## Pd3Au2CuSn2 in Pmm2, no. 25
DFT (PBEsol) results
calculated E_g: 0.00 eV

## tetragonal PbTiO3
GW (G0W0 from PBE) results
calculated E_g: 3.23 eV

## vacancy-ordered double perovskite Cs2SnCl6 in Fm-3m, no. 225, +1.2% isotropic strain within the (001) plane
r2SCANh results
calculated E_g: 3.96 eV
experiment: unstrained Cs2SnCl6 (Fm-3m): optical gap 4.89 eV (powder, diffuse reflectance)

## Ga4B3P7 in Cm, no. 8, +3% [001] uniaxial strain
HSE06@PBE results
calculated E_g: 1.34 eV

## InTe, two-dimensional crystal, uniaxial strain of +0.5% in the sheet plane, transverse to the shortest primitive vector
AM05 results
calculated E_g: 1.46 eV

## Sn2Si4C5Ge in P3m1, no. 156, under biaxial strain of +3.6% in the (10-10) plane, other dimensions fixed
DFT (PBEsol) results
calculated E_g: 0.00 eV

## Ga2Te3, two-dimensional crystal
DFT (PBEsol) results
calculated E_g: 0.00 eV

## Heusler TiCo2Mn, +3.6% shear deformation between [110] and [001]
DFT-LDA results
calculated E_g: 0.00 eV

## GaB2N2P in P3m1, no. 156
DFT-LDA results
calculated E_g: 0.58 eV

## ordered Hf0.25Zr0.75O2 in Pmm2, no. 25, +2% isotropic strain within the (100) plane
HSE06@PBE results
calculated E_g: 6.14 eV

## zinc-blende ZnS in F-43m, no. 216, +1% isotropic strain within the (111) plane
DFT (PBE) results
calculated E_g: 2.03 eV
experiment: unstrained ZnS (β, F-43m): band gap 3.6 eV (0 K)

## ordered InAs0.75Sb0.25 in Fmm2, no. 42
PBE+D3 results
calculated E_g: 0.00 eV